Compound & Symmetry & Case & Method & Average volume per atom [Å³ per atom] & observed \\
\hline
rhombohedral Al2S3 & R-3c & +3% biaxial strain in the (0001) plane & DFT-PBE & 18.3 & - \\
high quartz (SiO2) & - & - & DFT (LDA) & 13.4 & volume = 13.23 Å³/atom (diffraction) \\
monoclinic GeSi5 & C2/m & - & Tersoff (force field) & 20.4 & - \\
Sn2CSi & P21/m & - & MACE-MPA-0 (machine-learned potential) & 21.4 & - \\